DFT results

Crystal; Symmetry; System; Method; Remark; Result; observed
WMoRu5Ir; Amm2; -; SOGGA11; -; density of states N(E) averaged over approximately E_F ± 0.4 eV 0.851 states/eV per atom; -
Ni3Te4; R-3m; at 20 GPa; r²SCAN; -; atomic volume 17.2 Å3/atom; -
δ-WN; -; +4.5% uniaxial deformation along [0001]; r²SCAN; -; "lattice parameter a 2.817 Å; cell parameter along the c axis 3.018 Å; mass per unit volume 15.84 g/cc; nearest-neighbor distance averaged over all atoms 2.219 Å; minimum distance from W to its nearest neighbors 2.219 Å; d_max from W to its first coordination shell 2.219 Å"; "unstrained WN (delta, hexagonal, P-6m2): a = 2.893, c = 2.826 Å; unstrained WN (hexagonal, P-6m2): density 15940 kg/m³"
A15 V3Ge; -; -; r²SCAN; -; atomic volume 13.3 Å3/atom; volume 13.55 Å³/atom (diffraction)
Nb2O5; C2/m; -; r²SCAN; doubtful: a label or description may not fit the structure that was computed; m_h* (harmonic average over directions) 1.207 m_0; -
TiMnO3; R3c; -; MACE-MPA-0 (machine-learned potential); -; atomic volume 11.5 Å3/atom; TiMnO3 (R-3): volume 10.89 Å³/atom (diffraction)
PbCa2CuSi2O8; P-3m1; -; MACE-MPA-0 (machine-learned potential); -; heat of formation -2.42 eV atom⁻¹; -
Ru6Al5Sn; Cmmm; -; r²SCAN; -; atomic volume 13.8 Å3/atom; -
orthorhombic-I HfO2; -; [001], [010] shear strain component = +1.5%; r²SCAN; -; "m_h* (harmonic average over directions) 2.131 m_0; strain energy 1.101 meV atom⁻¹; shear stress component 2.152 GPa"; -
SrRuO3; P6_3mc; at 5 GPa; WC; -; density of states N(E) averaged over approximately E_F ± 0.2 eV 0.666 states/eV per atom; -
LuMn2B6; Immm; -; TM; -; net spin moment 0.23 μB/atom; -
Ge5Se7; C2/m; -; PBEsol; -; average Ge-site bond length (first coordination sphere) 2.768 Å; -
Ba2AuCuAs2; P-6m2; -; r²SCAN; -; atomic volume 26.5 Å3/atom; -
LiAlSe2; I-42d; -1.6% uniaxial strain along [100]; HSE06; -; "cell parameter along the c axis 10.86 Å; mass per unit volume 3.461 g/cc; nearest-neighbor distance averaged over all atoms 2.430 Å; minimum distance from Li to its nearest neighbors 2.544 Å; d_max from Li to its first coordination shell 2.545 Å; mean transverse strain ε_trans 0.541 %"; -
RbNaMnF5; Pmmm; -; vdW-DF2; -; largest local spin magnetic moment μ_spin 3.584 μ_B; -
Sc3BN4; P-6m2; -; r²SCAN; -; computed energy gap 0.62 eV; -